| crystal | symmetry | system | theory | result | experiment |
|---|---|---|---|---|---|
| silver(I) nitrite | Imm2 | - | r²SCAN+D3(BJ) | unit-cell parameter a 3.194 Å; lattice constant b 6.317 Å; lattice parameter c 5.124 Å | a = 3.528, b = 6.172, c = 5.181 Å (diffraction, on the paper's own axes) |
| Li3Al2 | R-3m | - | PBE | unit-cell parameter a 4.449 Å; lattice parameter c 14.10 Å | a = 4.508, c = 14.259 Å |
| Zn3SSeTe | P3m1 | (0001) biaxial strain ε_∥ = +0.75%, ordered-cell indexing | PBE | unit-cell parameter a 4.128 Å; lattice parameter c 9.995 Å | - |
| TaNbO<sub>5</sub> | Cm | - | PBE | unit-cell parameter a 13.05 Å; lattice constant b 3.860 Å; lattice parameter c 3.952 Å; calculated density 5.904 g/cm^3; average distance from each atom to its closest neighbor 1.886 Å; average distance from Ta to its 6 nearest neighbors 2.010 Å | - |
| SnSi<sub>3</sub> | R3m | Ge<sub>Si</sub> defect (next to 3 Si and 1 Sn), 1-in-21 replacement | PBEsol | unit-cell parameter a 4.040 Å; lattice parameter c 19.88 Å; average nearest-neighbor distance at the 4-coordinate dopant site 2.516 Å; change in cell volume per atom 0.423 % | - |
| PtSeTe | P3m1 | Sb<sub>Te</sub> defect, with 25% antimony | PBEsol | unit-cell parameter a 3.907 Å; lattice parameter c 4.925 Å; change in cell volume per atom -0.637 % | - |
| SiO2 | P1 | N substituting for O (site 3 of 8), 1 in 16 | PBE | unit-cell parameter a 4.961 Å; lattice constant b 7.219 Å; lattice parameter c 7.106 Å; average nearest-neighbor distance at the 2-coordinate dopant site 1.703 Å; change in cell volume per atom 0.720 % | - |
| Rh<sub>2</sub>CuAl | Pmm2 | - | PBEsol | unit-cell parameter a 2.724 Å; lattice constant b 3.646 Å; lattice parameter c 5.271 Å; calculated density 9.399 g/cm^3; average distance from each atom to its closest neighbor 2.577 Å; average distance from Rh to its 12 nearest neighbors 2.656 Å | - |